Calculated properties

| Crystal | Space group | System | Method | Result | experimental value |
|---|---|---|---|---|---|
| SnSi5C6 | #156 | - | GGA-PBE | a-axis lattice constant 3.176 angstrom; c 15.68 angstrom; mass per unit volume 4.015 g/cm^3; average distance from each atom to its closest neighbor 1.907 angstrom; minimum first-shell coordination distance d_min of C 1.856 angstrom; maximum distance from C to its first-shell neighbors 2.061 angstrom | - |
| Ag2Tl2AsCl | #31 | - | GGA-PBE | a-axis lattice constant 4.576 angstrom; cell parameter along the b axis 9.209 angstrom; c 8.292 angstrom; mass per unit volume 6.985 g/cm^3; average distance from each atom to its closest neighbor 2.688 angstrom; minimum first-shell coordination distance d_min of Ag 2.433 angstrom | - |
| TiGeSi | #43 | +1% [010] uniaxial strain | GGA-PBEsol | a-axis lattice constant 4.863 angstrom; cell parameter along the b axis 8.702 angstrom; c 8.352 angstrom; mass per unit volume 5.585 g/cm^3; average distance from each atom to its closest neighbor 2.584 angstrom; minimum first-shell coordination distance d_min of Si 2.582 angstrom | - |
| RuCoSi4 | #166 | - | GGA-PBE | a-axis lattice constant 3.748 angstrom; c 20.65 angstrom; mass per unit volume 5.401 g/cm^3; average distance from each atom to its closest neighbor 2.325 angstrom | - |
| MgScGaSnN4 | #6 | +3.6% biaxial strain parallel to (100) | GGA-PBEsol | a-axis lattice constant 5.128 angstrom; cell parameter along the b axis 3.491 angstrom; c 6.116 angstrom; mass per unit volume 4.759 g/cm^3; average distance from each atom to its closest neighbor 2.033 angstrom; minimum first-shell coordination distance d_min of N 1.938 angstrom | - |
| RuIr | #166 | - | GGA-PBEsol | a-axis lattice constant 2.684 angstrom; c 13.16 angstrom; mass per unit volume 17.80 g/cm^3; average distance from each atom to its closest neighbor 2.684 angstrom | - |
| Na2Zn2CSe | P4mm | +1.5% uniaxial strain along [110] | GGA-PBEsol | a-axis lattice constant 3.857 angstrom; c 7.110 angstrom; mass per unit volume 4.203 g/cm^3; average distance from each atom to its closest neighbor 2.445 angstrom; minimum first-shell coordination distance d_min of Se 2.791 angstrom; maximum distance from Se to its first-shell neighbors 2.861 angstrom | - |
| MoCrS4 | #187 | +2.4% biaxial strain parallel to (0001) | PBE+D3(BJ) | a-axis lattice constant 3.161 angstrom; c 11.87 angstrom; mass per unit volume 4.466 g/cm^3; average distance from each atom to its closest neighbor 2.360 angstrom; minimum first-shell coordination distance d_min of Mo 2.402 angstrom; maximum distance from Mo to its first-shell neighbors 2.402 angstrom | - |
| SnSiGe2 | #166 | +0.75% biaxial strain parallel to (0001) | GGA-PBE | a-axis lattice constant 4.179 angstrom; c 41.48 angstrom; mass per unit volume 4.637 g/cm^3; average distance from each atom to its closest neighbor 2.526 angstrom; minimum first-shell coordination distance d_min of Ge 2.444 angstrom; maximum distance from Ge to its first-shell neighbors 2.676 angstrom | - |
| tetragonal silicon disulfide | #122 | +0.75% biaxial strain parallel to (001) | DFT-LDA | a-axis lattice constant 5.408 angstrom; c 8.574 angstrom; mass per unit volume 2.443 g/cm^3; average distance from each atom to its closest neighbor 2.132 angstrom; minimum first-shell coordination distance d_min of S 2.132 angstrom; maximum distance from S to its first-shell neighbors 2.132 angstrom | unstrained SiS2 (I-42d): a = 5.42, c = 8.718 Å (diffraction); unstrained SiS2 (orthorhombic, Ibam): density 2.02 g/cm³ |
| PbSc2Te4 | #119 | at 3 GPa | GGA-PBEsol | a-axis lattice constant 5.901 angstrom; c 11.69 angstrom; mass per unit volume 6.590 g/cm^3; average distance from each atom to its closest neighbor 2.851 angstrom; ⟨d⟩ from the Sc site to its 6 NNs 2.913 angstrom | - |
| Fe2Co3Ni3 | P-4m2 | - | GGA-PBEsol | a-axis lattice constant 3.504 angstrom; c 6.888 angstrom; mass per unit volume 9.124 g/cm^3; average distance from each atom to its closest neighbor 2.449 angstrom; minimum first-shell coordination distance d_min of Ni 2.450 angstrom; maximum distance from Ni to its first-shell neighbors 2.477 angstrom | - |
| gadolinium cuprate (Gd2CuO4) | #139 | - | GGA-PBE | a-axis lattice constant 3.912 angstrom; c 11.97 angstrom; mass per unit volume 8.011 g/cm^3; average distance from each atom to its closest neighbor 2.146 angstrom | a = 3.89, c = 11.85 Å (tetragonal) |
| WMoO6 | Pmm2 | - | GGA-PBE | a-axis lattice constant 3.779 angstrom; cell parameter along the b axis 7.507 angstrom; c 4.066 angstrom; mass per unit volume 5.410 g/cm^3; average distance from each atom to its closest neighbor 1.814 angstrom; minimum first-shell coordination distance d_min of W 1.745 angstrom | - |
| ReWS2Se2 | #156 | - | PBE+D3(BJ) | a-axis lattice constant 3.186 angstrom; c 12.50 angstrom; mass per unit volume 8.947 g/cm^3; average distance from each atom to its closest neighbor 2.443 angstrom; minimum first-shell coordination distance d_min of W 2.407 angstrom; maximum distance from W to its first-shell neighbors 2.530 angstrom | - |
| ZnCd2WN4 | Pc | -1.5% biaxial strain in the (001) plane | r²SCAN | a-axis lattice constant 5.528 angstrom; cell parameter along the b axis 5.795 angstrom; c 8.924 angstrom; mass per unit volume 7.811 g/cm^3; average distance from each atom to its closest neighbor 1.986 angstrom; minimum first-shell coordination distance d_min of W 1.862 angstrom | - |
| YSc4GaN6 | Cmmm | -1.6% biaxial strain in the (010) plane | r²SCAN | a-axis lattice constant 4.489 angstrom; cell parameter along the b axis 13.68 angstrom; c 4.485 angstrom; mass per unit volume 5.093 g/cm^3; average distance from each atom to its closest neighbor 2.228 angstrom; minimum first-shell coordination distance d_min of Ga 2.242 angstrom | - |
| BiVTe4 | #187 | - | PBE+D3(BJ) | a-axis lattice constant 3.630 angstrom; c 14.26 angstrom; mass per unit volume 7.859 g/cm^3; average distance from each atom to its closest neighbor 2.927 angstrom | - |
| Sn4SiGe3 | #8 | - | GGA-PBEsol | a-axis lattice constant 15.94 angstrom; cell parameter along the b axis 4.277 angstrom; c 7.424 angstrom; mass per unit volume 5.331 g/cm^3; average distance from each atom to its closest neighbor 2.555 angstrom; β (conventional cell) 117.4 ° | - |
| In4Sb3Bi | #25 | - | GGA-PBEsol | a-axis lattice constant 4.651 angstrom; cell parameter along the b axis 9.320 angstrom; c 6.547 angstrom; mass per unit volume 6.048 g/cm^3; average distance from each atom to its closest neighbor 2.835 angstrom; minimum first-shell coordination distance d_min of Sb 2.822 angstrom | - |
| ZnInAlO4 | #74 | -3% [010] uniaxial strain | r²SCAN | a-axis lattice constant 5.918 angstrom; cell parameter along the b axis 5.937 angstrom; c 8.700 angstrom; mass per unit volume 5.893 g/cm^3; average distance from each atom to its closest neighbor 1.967 angstrom; minimum first-shell coordination distance d_min of O 1.912 angstrom | - |
| GeSiS2Se2 | #5 | +0.5% [001] uniaxial strain | DFT-LDA | a-axis lattice constant 7.814 angstrom; cell parameter along the b axis 9.111 angstrom; c 5.459 angstrom; mass per unit volume 3.835 g/cm^3; average distance from each atom to its closest neighbor 2.197 angstrom; minimum first-shell coordination distance d_min of Ge 2.240 angstrom | - |
| MgCd3S4 | #160 | +1.6% [0001] uniaxial strain | GGA-PBEsol | a-axis lattice constant 4.075 angstrom; c 40.67 angstrom; mass per unit volume 4.171 g/cm^3; average distance from each atom to its closest neighbor 2.500 angstrom; minimum first-shell coordination distance d_min of Mg 2.456 angstrom; maximum distance from Mg to its first-shell neighbors 2.474 angstrom | - |
| RhCo2 | #12 | -1% [010] uniaxial strain | GGA-PBEsol | a-axis lattice constant 13.10 angstrom; cell parameter along the b axis 2.542 angstrom; c 4.381 angstrom; mass per unit volume 10.59 g/cm^3; average distance from each atom to its closest neighbor 2.469 angstrom; minimum first-shell coordination distance d_min of Rh 2.512 angstrom | - |